Simulation summary

Q: What does DFT-r2SCAN give for KLaZr2S6 (C2/m)?
A: The atomic volume is 30.4 Å³ per atom.

Task: estimate the DFT-r2SCAN result for ZnAl2Se4 (Pm).
Answer: ΔH_f -0.94 eV/atom

Task: estimate the DFT (LDA) result for MgTa2O6 (P42/mnm) (compare: structure).
Answer: computed LDA band gap 2.94 eV
As measured, MgTa2O6 (P42/mnm) has an optical gap of 4.28 eV (at an unstated temperature, from the absorption edge in transmission, on a single crystal).

Q: What does r²SCAN+U give for GdRhWO6 (P-31c)?
A: The atomic volume is 12.8 Å³ per atom.

Q: What does LDA against the same structure give for BaF2 (P4/nmm) (compare: structure)?
A: The ΔE (LDA) relative to the lower-lying structure reported for this attempt is 54 meV per atom.

Task: estimate the DFT-r2SCAN result for LiRe6Ni6B6 (R-3m) (no spin).
Answer: theoretical density 11.48 g cm⁻³, E_coh per atom 5.92 eV/atom and density of states at the Fermi energy 0.534 per eV per atom

Q: What does DFT-PBE give for SmTmO2Cl2 (Pmma) (remark: 4f levels left out)?
A: The computed lowest direct bandgap is 5.12 eV.

Task: estimate the DFT-r2SCAN result for tetragonal CsN3 (I4/mcm) (species: Os Re, start: crystal).
Answer: energy given off on taking up solid Os 0 eV per Os atom, relative mass increase Δm/m_0 for the first Os uptake step 0.0 %, energy given off on taking up solid Re 0.8 eV per Re atom and relative mass increase Δm/m_0 for the first Re uptake step 30.4 %